Q: What does r²SCAN+rVV10 give for Hg incorporated on the Al sublattice in orthorhombic aluminum niobate (No. 60) (1 out of 8)?
A: The ΔE_sub is 10.13 eV.

Task: estimate the PBE result for the (11-20) surface of TiBi2AlO6 (R-3) (11.1 Å film).
Answer: computed bandgap energy 1.10 eV

Task: estimate the MACE-MPA-0 (machine-learned potential) result for rhombohedral ordered KTa0.5Nb0.5O3 (No. 160).
Answer: enthalpy of formation -2.71 eV/atom

Q: What does MS2 give for tetragonal C1 Ge3 (No. 115)?
A: The density of states within about 0.4 eV of the Fermi energy is 0.106 states/eV per atom.

Task: estimate the r²SCAN result for monoclinic ordered TaAs1.5P0.5 (No. 12) (remark: doubtful: it includes the strain energy of another functional's geometry).
Answer: enthalpy of formation -0.58 eV/atom

Task: estimate the PET-OMat-S (machine-learned potential) result for a neutral Pt vacancy (site 1 of 6) in Pt8Ge3Si5 (Pm) (32-atom cell, from the pure elements).
Answer: defect formation enthalpy ΔHf 1.76 eV

Task: estimate the PW91+U result for monoclinic Eu1 Mg4 Sb4 Sr1 (No. 10).
Answer: maximum spin magnetic moment on a single atom 6.746 μ_B

Task: estimate the LDA result for the (010) surface of orthorhombic Hf1 O4 W1 (No. 65) (film thickness 10.5 Å) (remark: doubtful: it includes the strain energy of another functional's geometry).
Answer: surface energy γ 1.13 J/m2

Task: estimate the PBE result for Zn incorporated on the Ru sublattice in orthorhombic Pd1 Ru1 Si2 (No. 31) (Zn doping level: 12.5%).
Answer: computed energy gap between occupied and unoccupied states 0.000 eV

Task: estimate the LDA result for tetragonal ordered Hf0.5Zr0.5N (No. 123).
Answer: density of states within about 0.2 eV of the Fermi energy 0.307 states/eV per atom and average band velocity magnitude at EF 10.14 10⁵ m/s

Task: estimate the PBE result for chalcopyrite silver gallium selenide.
Answer: computed minimum direct energy gap 0.340 eV
Experiment gives AgGaSe2 (I-42d) a band gap of 1.83 eV.

Q: What does LDA give for the (11-20) surface of rhombohedral Pb1 S1 Se1 Sn1 (No. 160) (film thickness 8.5 Å)?
A: The electron affinity (EA) is 3.88 eV.